Benchmark for C10H8Cl2O3 (Cc)

Volume. Calculations give 10.58 Å³/atom with r²SCAN+rVV10. In the lab it is 11.42 Å³/atom (294 K, diffraction).